DFT results

At the HSEsol level, ordered LiBr0.75Cl0.25 in Pm-3m, #221 shows a calculated bandgap of 6.29 eV.
At the PET-OMat-S (machine-learned potential) level, MgZnO2 in R3m shows a volume per atom of 12.3 A^3/atom.
According to r2SCAN+rVV10, Co3Pt2 intermetallic in C2/m, #12 has a magnetization M of 1.31 μ_B/atom.
As measured, NaVO2 (C2/m) has an ordered moment of 0.98 μB (powder, for V). According to DFT-r2SCAN, NaVO2 in C2/m has a maximum spin magnetic moment on a single atom of 1.844 μB.
At the DFT (LDA) level, a sheet of BiSbSe3 (remark: doubtful) shows a conduction band minimum below the vacuum level of 5.09 eV.
At the PBE+SOC level, MnNiSe2 in P-3m1 shows a calculated bandgap of 0.00 eV.
At the r2SCAN+rVV10 level, La2CoZrO6 (lanthanum cobalt zirconium oxide) in Fm-3m, #225 (remark: not the ground state) shows a volume per atom of 12.9 A^3/atom.
At the DFT-PBEsol level, SnSi11 (tin silicide) in Cm, #8 (remark: doubtful: it includes the strain energy of another functional's geometry) shows a heat of formation of 0.05 eV per atom.
In the lab, unstrained GeO2 (rutile, P42/mnm) shows a band gap of 4.68 eV (10 K, optical absorption). At the GW (G0W0@PBE) level, argutite (germania) (under biaxial strain of +1% in the (001) plane, other dimensions fixed) shows a calculated bandgap of 3.35 eV.
At the DFT-PBE level, CoAgCu6 intermetallic in P4/mmm, #123 shows a volume per atom of 12.5 A^3/atom.
When In0.5Al0.5P (alloy, F-43m) is measured, the smallest direct gap is 2.61 eV (film, 6e+17 carriers per cm³, p-type cladding layer in laser structure, photoreflectance). At the GW (G0W0@LDA) level, CuPt-ordered In0.5Al0.5P in R3m, #160 (+2.25% [11-20] uniaxial strain) shows a calculated bandgap of 1.90 eV.
At the DFT-PBEsol level, Al5Ga2N7 (aluminum gallium nitride) in R3m, #160 shows a calculated smallest valence-to-conduction band gap at the same k-point of 2.961 eV.
According to PET-OMat-S (machine-learned potential), Nb5S4 (niobium sulfide) in I4/m, #87 has a single-crystal elastic constant C44 of 85.07 GPa, a VRH Poisson's ratio of 0.266, a speed of sound (longitudinal, polycrystalline) of 6.211 km s⁻¹, a transverse elastic wave velocity in the polycrystal of 3.510 km s⁻¹ and a ΘD (elastic) of 447.4 K.
According to SevenNet-0 (machine-learned potential), HfCo2GeSi4 in Pm has a volume per atom of 14.9 A^3/atom.
At the optB88-vdW level, TaNbO5 (tantalum niobium oxide) in C2/m, #12 (at a pressure of 6 GPa) shows a calculated bandgap of 2.08 eV.
At the rev-vdW-DF2 level, Sc2Ge2Te5 in P-3m1, #164 (ε_biax = +1.2% in the (0001) plane) shows an E_strain of 1.973 meV/atom and an avg. in-plane stress (+ = tension) of 0.950 GPa.
At the DFT-PBEsol level, CSi7 in Pm, #6 (remark: doubtful: it includes the strain energy of another functional's geometry) shows a heat of formation of 0.14 eV per atom.
According to DFT (LDA), Zr10SiAsSb6 in P-31m (+1% uniaxial strain along [0001]) has a DOS near EF (about ±0.4 eV) of 0.500 states/eV per atom, an E_strain of 1.140 meV/atom and a uniaxial stress (tension positive) of 1.720 GPa.
At the GFN1-xTB (tight binding) level, SnSi2Ge3 in Imm2 (-1.2% biaxial strain in the (001) plane) (remark: without LO-TO splitting) shows a highest Γ-point phonon frequency of 358 cm^-1.
As measured, unstrained Sb2Te3 (rhombohedral, R-3m) has a highest zone-centre phonon of 165 cm⁻¹ (Raman spectroscopy). At the DFT (LDA) level, antimony(III) telluride in R-3m, #166 (ε_biax = -4.5% in the (0001) plane) (remark: without LO-TO splitting) shows a highest Γ-point phonon frequency of 182 cm^-1.
At the SevenNet-0 (machine-learned potential) level, Cd2HfSnO6 (cadmium hafnium tin oxide) in R3, #146 shows a heat of formation of -2.01 eV per atom.
According to DFT-PBEsol, cubic perovskite CsCaF3 in Pm-3m has a heat of formation of -3.49 eV per atom.
According to vdW-DF-cx, La2ScAlO6 (lanthanum scandium aluminum oxide) in P4/mbm, #127 (remark: doubtful: it includes the strain energy of another functional's geometry) has an energy relative to the ordered I4/m structure of 11.65 meV/atom.
According to DFT-PBEsol, molybdenum monoarsenide in P63/mmc, #194 has a DOS near EF (about ±0.2 eV) of 0.483 states/eV per atom.